{"compound": "SiAsSe₃", "space_group": "R3̄", "method": "HSE06+D3", "volume [Å³/atom]": 24}
{"compound": "ZnAl2SiAs4", "space_group": "I-42m", "method": "DD-r2SCANH with spin-orbit coupling", "theoretical band gap [eV]": 2.0}
{"compound": "cadmium diphosphide", "space_group": "Pna2₁", "method": "r2SCAN+rVV10", "bulk modulus [GPa]": 65}
{"compound": "perovskite rubidium copper trifluoride", "space_group": "I4/mcm", "method": "DFT-HSE06", "theoretical least direct gap [eV]": 4.66}
{"compound": "AlMnTlO₅", "space_group": "Pbam", "method": "r2SCAN+U", "energy of formation [eV/atom]": -2.0}
{"compound": "BeV₂Si₃", "space_group": "C222₁", "system": "spin-orbit: if heavy", "method": "DFT-r2SCAN", "logarithmic mean energy of the phonons that couple [meV]": 30.1, "product of λ and the phonons' mean square energy in r2SCAN, with any correction for spin-orbit coupling [meV²]": 406}
{"compound": "PdBa₄P₂ (001)", "space_group": "I4̄2d", "method": "r2SCAN+rVV10", "remark": "perhaps lowered by a distortion", "surface energy [J/m2]": 0.7}
{"compound": "YSb", "space_group": "P-6m2", "method": "DFT-r2SCAN", "energy of formation [eV/atom]": -1.1, "lab value": "YSb (Fm-3m): formation enthalpy = -249.3 kJ/mol (powder, high-temperature direct synthesis calorimetry)"}
{"compound": "Ba₂HgB₂O₆", "space_group": "Pbca", "method": "r2SCAN0", "static permittivity": 7}
{"compound": "Sr5La19Bi3S29", "space_group": "P1", "method": "DFT-r2SCAN", "net moment [μB/atom]": 0.0}
{"compound": "tungsten sulfoselenide", "space_group": "P6̄m2", "system": "temperature: 300", "method": "Boltzmann equation in the hybrid HSE06+D3", "mean lattice thermal conductivity at 300 K by the Boltzmann equation in HSE06 [W/(m K)]": 78.30, "lattice thermal conductivity in its worst direction at 300 K by the Boltzmann equation in HSE06 [W/(m K)]": 3.96, "ratio of the best direction's lattice thermal conductivity to the worst's at 300 K by the Boltzmann equation in HSE06": 29.19, "mean width of the phonons, as a share of their frequency, at 300 K by the Boltzmann equation in HSE06 [%]": 0.15, "share of the lattice thermal conductivity that is tunnelling between modes at 300 K by the Boltzmann equation in HSE06 [%]": 0.03}
{"compound": "ScTiNbB6", "space_group": "R3m", "method": "DFT-r2SCAN", "phonon-limited resistivity at 300 K [μΩ cm]": 8}
{"compound": "Zr3TiN4", "space_group": "C2/m", "system": "(31-1) surface", "method": "DFT-r2SCAN", "work function [eV]": 2.2}
{"compound": "CuKS₂", "space_group": "P4/mbm", "method": "DFT-r2SCAN", "energy of formation [eV/atom]": -0.7}
{"compound": "NaSbSe2", "space_group": "C2/c", "method": "DFT-r2SCAN", "remark": "without LO-TO splitting", "top optical phonon [cm-1]": 204}
{"compound": "BaMg(TeO3)2", "space_group": "R-3", "method": "DD-RSH-CAM with spin-orbit coupling", "theoretical band gap [eV]": 5.2}
{"compound": "Re₂CrCa₂O₁₂ (101̄)", "space_group": "P2₁", "system": "without spin polarization", "method": "DFT-r2SCAN", "surface energy [J/m2]": 0.3}
{"compound": "alpha-lanthanum metaborate", "method": "DFT-r2SCAN", "shear modulus [GPa]": 56.2, "Young's modulus [GPa]": 147}
{"compound": "Al₆RuGe₂ (202̄1)", "space_group": "P6̄2m", "method": "DFT-r2SCAN", "surface energy [J/m2]": 1.0}
{"compound": "Li₃Al₂As₃O₁₂", "space_group": "Ia3̄d", "method": "DFT-HSE06", "volume [Å³/atom]": 10}
{"compound": "PdRe2O8", "space_group": "C2221", "method": "G0W0 with the Bethe-Salpeter equation (from r2SCAN)", "theoretical optical gap by G0W0 and the Bethe-Salpeter equation [eV]": 1.85, "energy of the lowest direct exciton by G0W0 and the Bethe-Salpeter equation [eV]": 1.85, "theoretical binding energy of the exciton that the optical gap counts [eV]": 1.41}
{"compound": "Cd₂HgSeS₂", "space_group": "Cmc2₁", "method": "strained cells' levels (r2SCAN, without spin-orbit coupling)", "electrons' deformation potential [eV]": 4.4}
{"compound": "NbZrS₄", "space_group": "P3̄m1", "method": "r2SCAN+rVV10, for the best-conducting or the mean polarisation", "remark": "above a zero of ε1 at 0.96 eV that is too damped to count", "energy of the lowest plasmon for the best-conducting or the mean polarisation [eV]": 8.59}
{"compound": "LuLiO₂", "space_group": "P3m1", "method": "DFT-r2SCAN", "shear modulus [GPa]": 47, "Young's modulus [GPa]": 123}
{"compound": "U₃K₂O₉", "space_group": "P3̄m1", "method": "DFT-r2SCAN", "volume [Å³/atom]": 16}
{"compound": "Ti₃ZrHg₂Ca₂O₁₂", "space_group": "P2₁/c", "method": "DFT-r2SCAN", "density [g/cm³]": 6.45, "energy above competing phases [meV/atom]": 64, "cohesive energy [eV/atom]": 5.75}
{"compound": "Y₃SbTe₆", "space_group": "C2/m", "method": "r2SCAN+rVV10", "energy of formation [eV/atom]": -1.2}
{"compound": "MoBa₂O₅", "space_group": "Pna2₁", "method": "DFT-r2SCAN", "electronic permittivity": 4.29, "lowest optical vibration at Γ [cm⁻¹]": 38, "highest vibration at Γ, with the longitudinal shift [cm⁻¹]": 833, "mean frequency of the polar vibrations [cm⁻¹]": 127}
{"compound": "Co₃Ge₄Si₃", "space_group": "Im3̄m", "method": "r2SCAN with spin-orbit coupling", "inversion energy by r2SCAN (negative if inverted) [eV]": -0.07}
{"compound": "TaVN2", "space_group": "P-6m2", "method": "DFT-r2SCAN", "shear modulus [GPa]": 253, "Young's modulus [GPa]": 611}
{"compound": "RuMg₂O₄", "space_group": "Fd3̄m", "method": "DFT-r2SCAN", "shear modulus [GPa]": 58, "Young's modulus [GPa]": 155}
{"compound": "SOF2", "space_group": "P21/c", "system": "(11-1) surface", "method": "r2SCAN+rVV10", "surface energy [J/m2]": 0.1}